Calculated properties

compound, space group, theory, bulk modulus [GPa], lab value
La2ON, #123, DFT-r2SCAN, 134, -
MgAc2SiN4, #82, r2SCAN+rVV10, 125, -
Nb15CuBa10K4O50, #10, DFT-r2SCAN, 86, -
Hg4MgS5, #119, r2SCAN+rVV10, 62, -
Cu3Hf8YLaCa3SrTe6, #139, DFT-r2SCAN, 64, -
Ga2BeIr3, #99, DFT-r2SCAN, 258, -
Ca2SnTe3, I4/mmm, DFT-r2SCAN, 41, -
AlSr3LiSb2Se2, #10, DFT-r2SCAN, 42, -
FeNi7O8, #139, r2SCAN+U, 208, -
RaZn3O4, P2/c, r2SCAN+rVV10, 85, -
scheelite-type strontium tungstate, -, DFT-r2SCAN, 73, "bulk modulus 63 GPa (scheelite, powder, ADXRD in diamond-anvil cell)"
Fe8Sr11BaO24, #12, DFT-r2SCAN, 118, -